First-principles data

HSEsol predicts that PdS2Br6 (space group P-1, triclinic) (on the lattice of PdSe2Br6) has a calculated minimum direct energy gap of 2.446 eV.
ωB97X gives Ga3AlP2SbAs (space group P1, triclinic) a calculated minimum direct energy gap of 5.239 eV.
GFN1-xTB (tight binding) gives Al4NPAs2 (space group P-4m2, tetragonal) a lowest zone-centre optic mode frequency (negative when imaginary) of 56.08 cm^-1.
optB86b-vdW predicts that Y2AlSi (space group Amm2, orthorhombic) has a formation energy per atom of -0.71 eV/atom.
r²SCAN gives Ag7Ni2 (space group I4/mmm, tetragonal) (started as Immm) a calculated band gap of 0.00 eV.
HSE gives ZnRhTe (space group F-43m, cubic) a calculated band gap of 0.00 eV.
SCAN predicts that BaPbAl4Se4Te4 (space group C222) has a V/N of 31.2 Å^3/atom.
r²SCAN gives SnSi3O8 (space group C2) (+4.5% biaxial strain in the (001) plane) (remark: doubtful: the cells may differ in a second way, such as a distortion that only some of them made, so their differences needn't come from the stated change) a calculated minimum direct energy gap of 4.375 eV.
TASK gives Pb3SeTe2 (space group Cmmm) (at 8 GPa) a density of states N(E) averaged over approximately E_F ± 0.2 eV of 0.383 states/eV per atom.
GGA-PBEsol gives InGa5P2As4 (space group Pm, monoclinic) (+2.4% biaxial strain in the (001) plane) a strain energy per atom of 12.18 meV/atom and an average in-plane stress (σ_xx + σ_yy)/2 (tensile > 0) of 3.436 GPa.
r²SCAN gives Rh2Co (space group C2/m, monoclinic) a formation energy per atom of 0.01 eV/atom.
r²SCAN gives enargite Cu3AsS4 a V/N of 18.1 Å^3/atom. Measurements on Cu3AsS4 (Pmn21) find a volume of 18.46 Å³/atom (diffraction).
WC predicts that Sn3SeTe2 (space group I4/mmm) (on the lattice of Pb3SeTe2) (remark: without LO-TO splitting) has a highest phonon wavenumber at q = 0 (without LO–TO splitting) of 98 cm^-1.
rVV10 predicts that C10H8I2N2Pt (space group C2/c, monoclinic) (at 1 GPa) has a V/N of 12.1 Å^3/atom. Measurements on C10H8I2N2Pt (C2/c) at ambient pressure find a volume of 13.24 Å³/atom (295 K, diffraction).
PET-OMat-S (machine-learned potential) gives FePt4Mn4 (space group I4/mmm) a formation energy per atom of -0.19 eV/atom.
r²SCAN gives perovskite SrBiO3 (-1.5% biaxial strain in the (010) plane) a longest center-to-vertex distance in the Bi coordination polyhedron of 2.332 Å and a strain perpendicular to the (010) plane of 1.282 %.